According to HSE06, SrRh2SiAs in I4mm has an energy of formation of -1.03 eV/atom.

At the PET-OMAD-S (machine-learned potential) level, In2Ga2PAs3 in P3m1 (uniaxially strained by +1.2% along [0001]) shows a lowest optical phonon at the zone centre (negative if imaginary) of 36.36 cm⁻¹.

According to PBEsol, Cd3PBrI2 in Pm has a density of 4.862 g/cm³, a mean distance to the nearest neighbour of 2.616 Å, a lattice constant a of 7.133 Å, a lattice constant b of 4.386 Å, a lattice constant c of 7.668 Å and a β of the conventional cell of 91.78 °.

At the PBEsol+DMFT level, 2H-copper aluminum oxide in P63/mmc shows a largest lasting moment of a d shell in the paramagnet of 0.000 μB and a largest instantaneous moment of a d shell of 0.364 μB.

According to r2SCAN, Pd5Mg in Cmmm has a volume of 15.1 Å³/atom.

At the HSE06 level, ZrRhPdAu in Pmmm shows an energy of formation of -0.86 eV/atom.

Experimentally, unstrained Y2O3 (Ia-3) has a volume of 14.81 Å³/atom (diffraction). According to PBEsol, hexagonal yttrium oxide in P-3m1 (biaxial ε∥ = +2.4%, (0001) plane) has a volume of 13.5 Å³/atom.

According to r2SCAN, hexagonal barium bromide (uniaxially strained by +3% along [1-100]) has a mean transverse strain of -0.966 %.

According to PBEsol, RhPt2Zn in Cmmm (remark: without LO-TO splitting) has a top optical phonon of 232 cm-1.

According to HSE06, lanthanum chromate(V) (LaCrO4) in I41/a has a volume of 13.3 Å³/atom.

At the PBEsol level, TaNb4Mo in Cmmm (uniaxial strain ∥ [100]: +2%, transverse dimensions constant) (remark: without LO-TO splitting) shows a top optical phonon of 226 cm-1.

According to r2SCAN, AlB3P2As2 in Cmm2 (lattice fixed to that of AlB3P2Sb2) (remark: without LO-TO splitting) has a top optical phonon of 600 cm-1.

At the LDA level, NaInSiF6 in P312 (remark: doubtful: it includes the strain energy of another functional's geometry) shows an energy of formation of -2.95 eV/atom.

In experiments on As2Se3 (P21/c), a = 4.284 Å (X-ray diffraction, on the paper's own axes) and the density is 4.85 g/cm³ (monoclinic, single crystal, 293 K). According to r2SCAN+D3(BJ), alpha-arsenic triselenide has a lattice constant a of 4.340 Å, a lattice constant b of 9.996 Å, a lattice constant c of 12.78 Å, a density of 4.908 g/cm³, a mean distance to the nearest neighbour of 2.406 Å and a β of the conventional cell of 109.3 °.

According to r2SCAN, SnGe5S2Te4 in Cm (uniaxially strained by -1% along [100]) has a lowest optical phonon at the zone centre (negative if imaginary) of 22.51 cm⁻¹.

At the r2SCAN level, K3TaS4 in I-43m (remark: without LO-TO splitting) shows a top optical phonon of 425 cm-1.

At the PET-OMat-S (machine-learned potential) level, ZrTa7 in P4/mmm shows an energy of formation of 0.06 eV/atom.

According to PET-MAD-S 1.6 (machine-learned potential), SnZrCl6 in R-3 (+0.8% uniaxial strain along [0001]) has a volume of 28.1 Å³/atom.

At the LDA level, Al3BAs4 in Amm2 shows an energy of formation of -0.22 eV/atom.

At the r2SCAN level, La2AuZnSi2 in P-6m2 (remark: without LO-TO splitting) shows a top optical phonon of 301 cm-1.

According to PET-OMat-S (machine-learned potential), MgHg2SeTe2 in P3m1 has a lowest optical phonon at the zone centre (negative if imaginary) of 16.18 cm⁻¹, a mean lattice thermal conductivity at 300 K of 1.014 W/(m K), a lattice thermal conductivity across the c axis at 300 K of 1.160 W/(m K), a lattice thermal conductivity along the c axis at 300 K of 0.722 W/(m K) and a mean lattice thermal conductivity at 300 K with a single isotope of each element of 1.018 W/(m K).

According to GFN1-xTB (tight binding), Ag2PbBr4 in C2/m (biaxial ε∥ = +1.5%, (010) plane) (remark: doubtful: it relaxed to a cell whose proportions differ from the given one's by over 8%) has an energy relative to the unstrained cell of 1.442 meV/atom and a mean in-plane stress, positive in tension of 0.501 GPa.

At the MACE-MPA-0 (machine-learned potential) level, Pb2HgZnS4 in P3m1 (on the lattice of Cd2HgZnS4) (remark: without LO-TO splitting) shows a top optical phonon of 345 cm-1.

Experimentally, AlAs (zincblende, F-43m) has a smallest direct gap of 3.02 eV (300 K, earlier measurement quoted from literature). According to DD-PBE0, wurtzite aluminum arsenide in P63mc has a computed smallest direct gap of 2.371 eV.